A sheet of HfPtS4 (+0.5% biaxial strain in its plane) was studied in HSE03, where its theoretical band gap equals 1.48 eV.

K2SiF6 (Fm-3m) (-1% biaxial strain in the (111) plane) was studied in LDA, where its mean atomic volume equals 13.0 Å³/atom. In experiments on unstrained K2SiF6 (Fm-3m), the volume is 14.47 Å³/atom (diffraction).

Within PBEsol, α-quartz-type gallium(III) arsenate (uniaxial strain ε = -2.4% along [11-20]) is found to have an electron effective mass of 0.41 m₀.

In2ScAlO6 (P4/mmm) was studied in PBEsol, where its mean density of states in a window of roughly ±0.2 eV centred on E_F equals 0.367 states/eV per atom.

Within PET-OMat-S (machine-learned potential), Li2TaAsO6 (R3, #146) (remark: without LO-TO splitting) is found to have a highest-frequency Γ mode without LO–TO splitting of 843 cm^-1.

aluminium nitride (F-43m, #216) (under uniaxial strain of +1.5% in the [111] direction, other dimensions fixed) was studied in PBE (remark: without LO-TO splitting), where its highest-frequency Γ mode without LO–TO splitting equals 633 cm^-1. As measured, AlN (F-43m) has a highest zone-centre phonon of 646 cm⁻¹ (film, infrared spectroscopic ellipsometry).

ordered CdMnSe0.5Te1.5 (P3m1, #156) was studied in SevenNet-l3i5 (machine-learned potential), where its mean atomic volume equals 25.4 Å³/atom.

GdCo3B2 (P6/mmm, #191) was studied in PBEsol, where its cell length a equals 4.973 Å, its lattice parameter c equals 2.965 Å, its mass per unit volume equals 9.298 g/cc, its mean nearest-neighbor separation equals 2.198 Å, its shortest B–neighbor distance in the first coordination shell equals 2.064 Å and its longest B–neighbour distance in the first coordination sphere equals 2.064 Å. In experiments on it, a = 5.066 Å (298 K).

Within LDA, VReS2Te2 (P-6m2) is found to have a mean atomic volume of 18.8 Å³/atom.

Within HSE06@PBE, ordered NaTa0.5Nb0.5O3 (Cm, #8) is found to have a theoretical lowest direct band-gap energy E_dir of 4.312 eV.

Within PET-OMat-S (machine-learned potential), PbSi2 (C2/m, #12) is found to have a mean atomic volume of 26.4 Å³/atom.

Within PET-MAD-S 1.6 (machine-learned potential), WRu3O8 (P2/m, #10) is found to have a G_H of 86.77 GPa, an aggregate Young's modulus Y (VRH) of 230.4 GPa, a Poisson's ratio (Voigt–Reuss–Hill average) of 0.328, a polycrystalline P-wave velocity of 6.532 km/s, a speed of sound (shear waves, polycrystal) of 3.306 km/s and a θ_D from the mean sound velocity of 500.4 K.

Within PBEsol, PbSi2CGe2 (P3m1, #156) is found to have a mean density of states in a window of roughly ±0.4 eV centred on E_F of 0.226 states/eV per atom.

Within PET-OMat-S (machine-learned potential), PdFe2Co (P-6m2, #187) is found to have a bulk modulus K of 130 GPa.

Within PBE, In2B5AlN8 (P3m1, #156) (under biaxial strain of -1% in the (0001) plane) is found to have a relative change in the (0001) interplanar spacing of 0.370 %.

Within PW91, HfTi2NbN4 (P2/m, #10) (at p = 8 GPa) is found to have a mean atomic volume of 10.2 Å³/atom.

lead zirconium oxide (Amm2, #38) was studied in MACE-MPA-0 (machine-learned potential), where its mean atomic volume equals 15.3 Å³/atom. In experiments on PbZrO3 (Amm2), the volume is 14.36 Å³/atom (diffraction).

Zn2TiSnO6 (R3, #146) (under uniaxial strain of +1.5% in the [0001] direction, other dimensions fixed) was studied in vdW-DF2 (remark: doubtful), where its harmonic average of the effective mass of holes over crystal directions equals 2.666 m₀.

In2SbBr (P-6m2, #187) was studied in PBE+D3(BJ), where its cell length a equals 4.556 Å, its lattice parameter c equals 18.16 Å, its mass per unit volume equals 4.386 g/cc, its mean nearest-neighbor separation equals 2.929 Å, its shortest Br–neighbor distance in the first coordination shell equals 3.057 Å and its longest Br–neighbour distance in the first coordination sphere equals 3.057 Å.

HfMoCo4 (F-43m) was studied in PBEsol, where its formation enthalpy equals -0.16 eV atom⁻¹.

CaMgS2 (R-3m) was studied in HSE06@PBE, where its theoretical band gap equals 3.90 eV.

Within PBEsol, Ti3Co3Si2Ge (P-6, #174) (under biaxial strain of -2% in the (0001) plane) is found to have a mean density of states in a window of roughly ±0.2 eV centred on E_F of 0.658 states/eV per atom, an elastic strain energy of 10.08 meV/atom and a ⟨σ_∥⟩ (tension positive) of -6.551 GPa.

Within LDA, ordered Cd0.5Mg0.5S0.5Se0.5 (Pmm2, #25) is found to have a θ_D from the mean sound velocity of 232.5 K.

ordered Nb0.5Ta0.5Si2 (F222, #22) was studied in LDA, where its mass per unit volume equals 7.548 g/cc, its mean nearest-neighbor separation equals 2.530 Å, its cell length a equals 4.739 Å, its b equals 8.332 Å, its lattice parameter c equals 8.608 Å and its average of the 14 shortest interatomic distances from the Nb site equals 2.840 Å.